DFT results

According to PBEsol, the (010) surface of monoclinic HfO2 (P21/c) (7.7 Å film) has a conduction band minimum below the vacuum level of 1.76 eV. As measured, HfO2 (phase not stated) has an electron affinity of 2.7 eV.

At the PBEsol level, the (100) surface of GeSiO4 (Pmn21) (8.4 Å film) shows a conduction band minimum below the vacuum level of 5.82 eV.

According to PBEsol, GaAlN2(010) (Pmc2_1, no. 26) (5.5 Å film) has a conduction band minimum below the vacuum level of 3.60 eV.

At the LDA level, a two-dimensional crystal of indium monoselenide (R3m, no. 160) (1 layer) shows a conduction band minimum below the vacuum level of 4.47 eV. In the lab, InSe (layered, R3m) shows an electron affinity of 4.45 eV (few layers).

At the PBEsol level, a two-dimensional crystal of ZrSn2S6 shows a conduction band minimum below the vacuum level of 5.67 eV.

According to PBEsol+D3(BJ)-ATM, GaAl4PAs4(11-20) (R3m, no. 160) (6.0 Å film) has a conduction band minimum below the vacuum level of 5.12 eV.

According to PBE, chalcopyrite copper gallium diselenide(110) (4.0 Å film) has a conduction band minimum below the vacuum level of 3.77 eV. Experimentally, CuGaSe2 (I-42d) has an electron affinity of 4 eV.

According to HSE06@PBE, ZnCdSe2(11-20) (R3m, no. 160) (6.2 Å film) has a conduction band minimum below the vacuum level of 3.70 eV.

At the HSE06@PBE level, a two-dimensional crystal of SnPb3O4 (I4mm, no. 107) (1 layer) (remark: doubtful) shows a conduction band minimum below the vacuum level of 2.32 eV.

At the HSE03 level, TiPdSi(110) (F-43m, no. 216) (10.3 Å film) (remark: doubtful: the step to a band edge, which was taken from another method's bands, may not hold here) shows a conduction band minimum below the vacuum level of 3.91 eV.

According to HSE06, marcasite-type osmium diphosphide(010) (14.7 Å film) has a conduction band minimum below the vacuum level of 4.67 eV.

At the PBE level, In3Al2As4Sb(11-20) (R3m, no. 160) (4.3 Å film) shows a conduction band minimum below the vacuum level of 3.66 eV.

At the PBE level, copper indium oxide(11-20) (P3m1, no. 156) (5.2 Å film) shows a conduction band minimum below the vacuum level of 4.62 eV.

According to rSCAN, a neutral Te vacancy in a sheet of Bi2Se2Te (35-atom cell) has a conduction band minimum below the vacuum level of 4.84 eV.

At the LDA level, a two-dimensional crystal of HfZrS4 (C2/m, no. 12) (1 layer) shows a conduction band minimum below the vacuum level of 5.55 eV.

At the r²SCAN level, rutile tin dioxide(100) (P4_2/mnm, no. 136) (11.9 Å film) shows a conduction band minimum below the vacuum level of 6.50 eV. In the lab, SnO2 (P42/mnm) shows an electron affinity of 4.9 eV.

According to RPBE+D3, a two-dimensional crystal of lead iodide (P6_3mc, no. 186) (2 layers) has a conduction band minimum below the vacuum level of 3.33 eV.

At the PBEsol level, scandium oxide(11-20) (R-3, no. 148) (5.4 Å film) shows a conduction band minimum below the vacuum level of 2.23 eV.

According to PBE, Na2LaLuS4(010) (C2/m, no. 12) (6.1 Å film) has a conduction band minimum below the vacuum level of 2.62 eV.

According to PBE, the (110) surface of NbNO (I41md) (8.4 Å film) has a conduction band minimum below the vacuum level of 4.54 eV.

According to PBE+D3(BJ), a sheet of InGaSSe (P63mc) (4 layers) (remark: doubtful) has a conduction band minimum below the vacuum level of 4.80 eV.

According to PBEsol, a sheet of BiSb3SeTe5 has a conduction band minimum below the vacuum level of 4.42 eV.

At the LDA level, a two-dimensional crystal of rhombohedral antimony selenide (2 layers) shows a conduction band minimum below the vacuum level of 4.96 eV. As measured, Sb2Se3 (Pnma) has an electron affinity of 4.15 eV.

At the LDA level, a sheet of 2H-WSSe (P63mc) (2 layers) (remark: doubtful) shows a conduction band minimum below the vacuum level of 3.64 eV.